First-principles data

As measured, MgSiN2 (wurtzite-type superstructure, orthorhombic, Pna21) at ambient pressure has a band gap of 5.6 eV (powder, X-ray absorption and emission spectroscopy).
Task: estimate the MN15 result for orthorhombic magnesium silicon nitride (under an applied pressure of 2 GPa).
Answer: calculated E<sub>gap</sub> 7.38 eV

Q: What does OFR2 give for ReAgF<sub>6</sub> (rhenium silver fluoride) (space group R-3)?
A: The calculated E<sub>gap</sub> is 0.00 eV.

Q: What does r²SCAN give for CaLa3Se4 (space group Cmmm)?
A: The calculated E<sub>gap</sub> is 0.00 eV.

Task: estimate the GGA-PBEsol result for the Pd-Ni-Au compound Pd<sub>3</sub>NiAu<sub>2</sub> (space group P4/mmm) (ferromagnetic (110) planes stacked antiferromagnetically).
Answer: calculated E<sub>gap</sub> 0.00 eV

Q: What does HSE give for PdPt<sub>3</sub>Se<sub>8</sub> (palladium platinum selenide) (space group R-3) (biaxially strained by +1.6% in the (0001) plane)?
A: The calculated E<sub>gap</sub> is 0.00 eV.

Q: What does HSE give for the Hf-Ni-Pd-Al compound Hf<sub>4</sub>NiPd<sub>7</sub>Al<sub>4</sub> (space group P-43m)?
A: The calculated E<sub>gap</sub> is 0.00 eV.

Q: What does HSE12s give for the Nb-Co-Al compound Nb<sub>2</sub>CoAl<sub>4</sub> (space group Cm)?
A: The calculated E<sub>gap</sub> is 0.00 eV.

Task: estimate the HSE result for ReNb<sub>2</sub>WSe<sub>8</sub> (rhenium niobium tungsten selenide) (space group P-6m2).
Answer: calculated E<sub>gap</sub> 0.00 eV

Q: What does HSE give for ZrNi7 (space group P-6m2) (remark: doubtful: the cell isn't fully relaxed)?
A: The calculated E<sub>gap</sub> is 0.00 eV.

Experiment gives KTaO3 (Pm-3m) a band gap of 3.5 eV (perovskite).
Task: estimate the GGA-PBEsol result for cubic KTO.
Answer: calculated E<sub>gap</sub> 2.08 eV

Q: What does HSE give for HfTiVTa2C5 (space group Pm)?
A: The calculated E<sub>gap</sub> is 0.00 eV.

Q: What does HSE give for the Pd-Pt-Zr compound Pd<sub>2</sub>Pt<sub>6</sub>Zr (space group Imm2)?
A: The calculated E<sub>gap</sub> is 0.00 eV.

Q: What does r²SCAN give for TiRuRhAl (space group F-43m) (-1.2% biaxial strain in the (110) plane)?
A: The calculated E<sub>gap</sub> is 0.00 eV.

Task: estimate the DSH result for LiBGeS<sub>4</sub> (space group I-4).
Answer: calculated E<sub>gap</sub> 4.24 eV

Task: estimate the SCAN0 result for Na3TaSe4 (space group I-42m).
Answer: calculated E<sub>gap</sub> 4.06 eV

Task: estimate the optB88-vdW result for Fe<sub>11</sub>Si<sub>5</sub> (iron silicide) (space group Pm-3m).
Answer: calculated E<sub>gap</sub> 0.00 eV